Calculations on ZnSiN2 in P-6m2 with optB88-vdW yield a density of states within about 0.2 eV of the Fermi energy of 0.438 states/eV per atom.
With rigid-ion Morse (force field), we obtain for SnSiO4 in Pmmm (at 5 GPa) a cell volume per atom of 10.0 Å^3/atom.
Calculations on AlCuTe2 in R-3m with PET-MAD-S 1.6 (machine-learned potential) yield a formation energy from the elements of -0.20 eV/atom.
Experimentally, unstrained KSnS2 (R-3m) has a volume of 24.89 Å³/atom (diffraction). With PET-OMat-S (machine-learned potential), we obtain for KSnS2 in R-3m (+1% uniaxial strain along [0001]) a cell volume per atom of 26.2 Å^3/atom.
Calculations on Fe2KAs2 in I4/mmm with GGA-PBEsol yield a formation energy from the elements of -0.31 eV/atom.
With MACE-MPA-0 (machine-learned potential), we obtain for TlLi3Te3 in Pm-3m (+0.5% biaxial strain in the (111) plane) a strain-induced change in total energy of 0.169 meV/atom and a mean biaxial stress (tension positive) of 0.170 GPa.
Calculations on KBiF4 in Cmmm with SevenNet-l3i5 (machine-learned potential) yield a formation energy from the elements of -2.59 eV/atom.
Calculations on Al6CuNi in P-6m2 with DFT-LDA yield a formation energy from the elements of -0.12 eV/atom.
With r²SCAN, we obtain for CuAu-ordered AlGaN2 in P-4m2 (remark: doubtful: it includes the strain energy of another functional's geometry) a formation energy from the elements of -1.16 eV/atom.
Calculations on Ti2P in P-62m with GGA-PBE yield a cell volume per atom of 14.8 Å^3/atom.
Calculations on SnGe4Te5 in Cm (+1.2% biaxial strain in the (001) plane) with GGA-PBE yield a cell volume per atom of 29.4 Å^3/atom.
With GGA-PBE, we obtain for Pb6S3SeTe2 in C2/m (+1.6% uniaxial strain along [100]) a cell parameter a of 14.84 Å, a lattice parameter b of 4.374 Å, a cell length c of 12.47 Å, a ρ of 7.624 g/cm3, a mean nearest-neighbour (NN) spacing of 3.060 Å and a shortest Te–neighbor distance in the first coordination shell of 3.226 Å.
Experiment gives VNaS2 (R3m) a volume of 16.98 Å³/atom (diffraction). Calculations on O3-VNaS2 with GGA-PBEsol (remark: not the ground state) yield a cell volume per atom of 17.5 Å^3/atom.
With MACE-MPA-0 (machine-learned potential), we obtain for BaCaNb2O6 in P4/mmm a cell volume per atom of 13.7 Å^3/atom.
Calculations on CuPt in Cmmm with DFT-LDA yield a calculated band gap of 0.00 eV.
Calculations on GeSiO4 in P2_1/c (+0.5% uniaxial strain along [010]) with HSE06@PBE yield a calculated direct band gap of 4.947 eV.